First-principles data

## orthorhombic HfGeO4 (hafnium germanate) in Cmmm, +1% biaxial strain in the (001) plane
DFT (r2SCAN) results
mean atomic volume: 11.1 Å3/atom
measured: unstrained HfGeO4 (I41/a): volume = 10.34 Å³/atom (diffraction)

## trigonal AlSiP in P3m1, -3% biaxial strain in the (0001) plane
PBEsol+D3(BJ) results
mean atomic volume: 19.2 Å3/atom

## orthorhombic V5Mo in Cmmm
hybrid DFT (HSE06) results
mean atomic volume: 13.4 Å3/atom

## trigonal NiSrTeO6 in P312
DFT (PBEsol) results
mean atomic volume: 13.1 Å3/atom

## monoclinic ordered Si0.5Ge0.125Sn0.375 in P2
GFN1-xTB (tight binding) results
mean atomic volume: 24.8 Å3/atom

## InGa6P7 in I-4m2
DFT (PBEsol) results
mean atomic volume: 20.8 Å3/atom

## In2Te5 in I4/m
DFT (r2SCAN) results
mean atomic volume: 36.1 Å3/atom
measured: In2Te5 (C2/c): volume = 35.19 Å³/atom (diffraction)

## rhombohedral CdK2GeCl6 in R3
hybrid DFT (HSE06) results
mean atomic volume: 28.0 Å3/atom

## ZrPtS3Se in Cm
rVV10 results
mean atomic volume: 22.3 Å3/atom

## cubic InY3O in Pm-3m
SG4 results
mean atomic volume: 21.1 Å3/atom

## cubic Cu7Pd in Fm-3m
DFT (PBEsol) results
mean atomic volume: 11.8 Å3/atom

## rhombohedral ordered In0.75Al0.25N in R3m
PET-MAD-S 1.6 (machine-learned potential) results
mean atomic volume: 14.2 Å3/atom